Calculated properties

Q: What does DFT-r2SCAN give for GaAlSb2 (space group Cm) (+3.38% shear strain between [100] and [010])?
A: The ⟨d$_{NN}$⟩ is 2.799 angstrom, the shortest bond length from Sb to its first coordination sphere is 2.784 angstrom and the maximum distance from Sb to its first-shell neighbors is 3.486 angstrom.

Task: estimate the SevenNet-l3i5 (machine-learned potential) result for Ca$_{3}$In$_{2}$ (space group #127).
Answer: ΔE$_{f}$ -0.40 eV per atom

Task: estimate the GW (G₀W₀@PBE) result for NaCu$_{3}$O$_{2}$ (space group #166) (under an applied pressure of 2.5 GPa).
Answer: calculated bandgap energy 2.54 eV

Task: estimate the DFT-PBEsol result for a nanosheet of V$_{3}$Se$_{4}$S$_{2}$ (constrained to the Sn$_{3}$Se$_{4}$S$_{2}$ lattice).
Answer: magnetization M 0.34 μB per atom

Task: estimate the DFT-r2SCAN result for Ti$_{2}$CN (space group #65) (sheared by +4.5% between the [100] and [010] axes).
Answer: ⟨d$_{NN}$⟩ 2.093 angstrom, shortest bond length from Ti to its first coordination sphere 2.078 angstrom and maximum distance from Ti to its first-shell neighbors 2.235 angstrom

Q: What does DFT-r2SCAN give for TaNbO$_{5}$ (space group #10) ((100) in-plane biaxial strain of +1%, no out-of-plane cell relaxation)?
A: The ⟨d$_{NN}$⟩ is 1.962 angstrom, the shortest bond length from O to its first coordination sphere is 1.923 angstrom and the maximum distance from O to its first-shell neighbors is 2.098 angstrom.

Q: What does PBE0 give for CdMnTe$_{2}$ (space group #65)?
A: The calculated bandgap energy is 0.00 eV.
Experiment gives CdMnTe2 (alloy, F-43m) a band gap of 2.1 eV (293 K, optical absorption edge).

Q: What does SevenNet-l3i5 (machine-learned potential) give for Ca$_{2}$In$_{2}$O$_{5}$ (space group #139)?
A: The bulk elastic modulus is 79 GPa.

Task: estimate the MACE-MPA-0 (machine-learned potential) result for CrN (space group I4/mmm) (+2.4% biaxial strain in the (100) plane).
Answer: elastic strain energy 4.776 meV per atom and mean in-plane normal stress in the tension-positive convention 3.658 GPa

Q: What does PBE+D3(BJ) give for Cd2SSe (space group P3m1) (+1.5% biaxial strain in the (11-20) plane)?
A: The harmonic mean of the directional hole effective masses is 0.318 m₀.

Task: estimate the DFT-PBE result for InGa$_{5}$P$_{3}$As$_{3}$ (space group #156) (under an applied pressure of 1.5 GPa).
Answer: harmonic mean of the directional hole effective masses 0.121 m₀

Q: What does PET-OMat-S (machine-learned potential) give for TaVMoO8 (space group Cm) (-1% uniaxial strain along [001])?
A: The elastic strain energy is 0.487 meV per atom and the uniaxial stress (tension positive) is -1.185 GPa.

Q: What does DFT (LDA) give for BaNi$_{2}$GeSi (space group #107)?
A: The mean density of states in a window of roughly ±0.2 eV centred on E$_{F}$ is 0.609 states/eV per atom.

Q: What does DFT-PBE give for CdZnS2 (space group P3m1) (-0.75% uniaxial strain along [1-100])?
A: The average volume per atom is 23.0 Å³/atom.

Task: estimate the DFT-PBE result for TaMoN (space group #129) (uniaxially strained by -1.6% along [100]).
Answer: mean density of states in a window of roughly ±0.2 eV centred on E$_{F}$ 0.259 states/eV per atom, elastic strain energy 4.574 meV per atom and uniaxial stress (tension positive) -7.487 GPa

Q: What does DFT-PBEsol give for Zr$_{4}$CN$_{2}$ (space group #139) (uniaxially strained by +3% along [110], zero transverse strain)?
A: The calculated bandgap energy is 0.00 eV.